CuCoZr$_2$Ge$_2$ in I$\bar{4}$2d
functional: r²SCAN
mean atomic volume: 17.0 Å^3/atom

Al$_2$Be$_2$O$_5$ in Pna2$_1$
functional: r²SCAN
mean atomic volume: 9.5 Å^3/atom

Ga$_4$Zn$_2$Ba$_3$ in P$\bar{6}$2m
functional: r²SCAN
mean atomic volume: 28.7 Å^3/atom

AlSb in Pa-3
functional: r²SCAN+rVV10
mean atomic volume: 26.7 Å^3/atom
measured: AlSb (F-43m): volume 28.86 Å³/atom (diffraction)

MoAlF$_6$ in P2$_1$/c
functional: r²SCAN+U+rVV10
mean atomic volume: 12.2 Å^3/atom

MgAg$_2$SiTe$_4$ in I$\bar{4}$2m
functional: r²SCAN+rVV10
mean atomic volume: 30.8 Å^3/atom

CuTmAsO in P4/nmm
functional: r²SCAN
mean atomic volume: 15.8 Å^3/atom

Zn$_2$MgN$_2$ in Ibca
functional: r²SCAN
mean atomic volume: 11.6 Å^3/atom

K4Pd in Cmcm
functional: r²SCAN+rVV10
mean atomic volume: 55.8 Å^3/atom

TaMg$_2$N$_3$ in Cmc2$_1$
functional: GGA-PBEsol
mean atomic volume: 13.1 Å^3/atom

Be$_2$Ge$_3$O$_8$ in P2/m
functional: r²SCAN
mean atomic volume: 9.1 Å^3/atom

Nb$_2$O$_3$F$_3$ in R$\bar{3}$m
functional: r²SCAN+rVV10
mean atomic volume: 15.5 Å^3/atom

Ba2PdO2F2 in I4/mmm
functional: r²SCAN
mean atomic volume: 17.3 Å^3/atom
measured: volume 17.19 Å³/atom (diffraction)

TlRh$_2$Zr$_2$Li$_2$Sb in I$\bar{4}$2d
functional: r²SCAN+rVV10
mean atomic volume: 16.7 Å^3/atom

Fe2NiPt in P4/mmm
functional: r²SCAN
mean atomic volume: 12.6 Å^3/atom

WCs$_3$PTe$_3$ in Pnma
functional: r²SCAN+rVV10
mean atomic volume: 42.6 Å^3/atom

ZnNH$_2$Cl in Pna2$_1$
functional: r²SCAN
mean atomic volume: 13.3 Å^3/atom

CeCmO$_4$ in I4$_1$/amd
functional: r²SCAN
mean atomic volume: 13.2 Å^3/atom

Zr$_3$Ce$_4$Pb$_3$O$_{20}$ in Pmm2
functional: HSE06
mean atomic volume: 12.6 Å^3/atom

Be$_2$CaSb$_2$ in C2/m
functional: HSE06
mean atomic volume: 22.0 Å^3/atom

Ti$_5$B$_6$ in Cmmm
functional: r²SCAN
mean atomic volume: 10.0 Å^3/atom

Al$_4$GaCuW$_2$ in P222$_1$
functional: r²SCAN
mean atomic volume: 14.4 Å^3/atom

CdGeS in Pmn2$_1$
functional: r²SCAN+rVV10
mean atomic volume: 24.2 Å^3/atom

half-Heusler HfIrBi in F-43m
functional: r²SCAN+rVV10
mean atomic volume: 21.8 Å^3/atom

Al$_3$RuNi$_2$ in P4/mmm
functional: r²SCAN
mean atomic volume: 12.3 Å^3/atom

MgNb4Se8 in F-43m
functional: r²SCAN
mean atomic volume: 22.7 Å^3/atom

Rb$_2$O$_2$ in Immm
functional: r²SCAN
mean atomic volume: 22.1 Å^3/atom

Hf7C5Cl4 in P-3m1
functional: r²SCAN
mean atomic volume: 16.2 Å^3/atom

Sn5SeS4 in Ama2
functional: r²SCAN
mean atomic volume: 26.4 Å^3/atom

LiGaGeSi4As2 in P3m1
functional: r²SCAN+rVV10
mean atomic volume: 20.7 Å^3/atom

Ag$_2$B$_4$O$_7$ in Fdd2
functional: HSE06
mean atomic volume: 10.8 Å^3/atom

FeRe$_2$Ti$_3$O in Fd$\bar{3}$m
functional: r²SCAN
mean atomic volume: 13.5 Å^3/atom